r2SCAN meta-GGA predicts that ordered WGe0.8Si1.2 in Cm (remark: doubtful: it includes the strain energy of another functional's geometry) has a formation energy per atom of -0.11 eV atom⁻¹.
GGA-PBE predicts that Zr3P2S3 in P-62m (ε = -1.5% along [0001], all other strain components zero) has a calculated band gap E_g of 0.00 eV.
r2SCAN meta-GGA predicts that ordered W0.5Mo0.5N in P3m1 (+1% equibiaxial strain in (0001)) has a (0001) out-of-plane strain of -0.561 %.
PBE+D3(BJ) gives AlB3N4 in Pmm2 (at 2 GPa) a V/N of 9.7 Å3/atom.
GGA-PBEsol predicts that Al2SiO5 in Pnnm (+3% strain applied along the [001] axis) has a distance from O to its farthest first-shell neighbor of 1.855 Å and an average strain perpendicular to the loading direction of -0.909 %.
GFN1-xTB (tight binding) gives VTi4N5 in R-3m (+1.5% equibiaxial strain in (11-20)) a ΔE vs. the undeformed cell of 4.241 meV atom⁻¹ and a mean in-plane normal stress in the tension-positive convention of 4.963 GPa.
WC predicts that AlInCu2Fe2 in P-6m2 (at 10 GPa) has a calculated band gap E_g of 0.00 eV.
r2SCAN meta-GGA predicts that B6N5P in Cm (+1% equibiaxial strain in (010)) has a calculated band gap E_g of 1.55 eV.
r2SCAN+rVV10 gives AuO2 in Cmcm a formation energy per atom of 0.21 eV atom⁻¹.
GGA-PBEsol gives SnSi5C6 in P3m1 ((10-10)-plane biaxial strain: -3.6%, cell clamped out of plane) (remark: doubtful: the gap is so narrow that the bands may be inverted) a m_e* of 0.39 m₀.
PET-OMAD-S (machine-learned potential) gives HfZr2Nb2N5 in R3m (at 4 GPa) a V/N of 11.0 Å3/atom.
DFT-LDA gives pyrite-type HAlO2 (ε = +2.4% along [001], all other strain components zero) a m_e* of 0.37 m₀.
r2SCAN meta-GGA predicts that an isolated sheet of ordered ZrSe1.5S1.5 (remark: doubtful) has a valence band maximum below the vacuum level of 6.07 eV.
r2SCAN meta-GGA predicts that Ga6N3P2As in P3m1 (+2.4% equibiaxial strain in (0001)) has a (0001) out-of-plane strain of -1.140 %.
CHGNet 0.3.0 (machine-learned potential) gives CuO in P42/mmc (at 4 GPa) a V/N of 10.8 Å3/atom. As measured, CuO (C2/c) at ambient pressure has a volume of 9.85 Å³/atom (diffraction).
MACE-MPA-0+D3(BJ) (machine-learned potential) predicts that Hg4MgTe5 in Imm2 has a formation energy per atom of -0.23 eV atom⁻¹.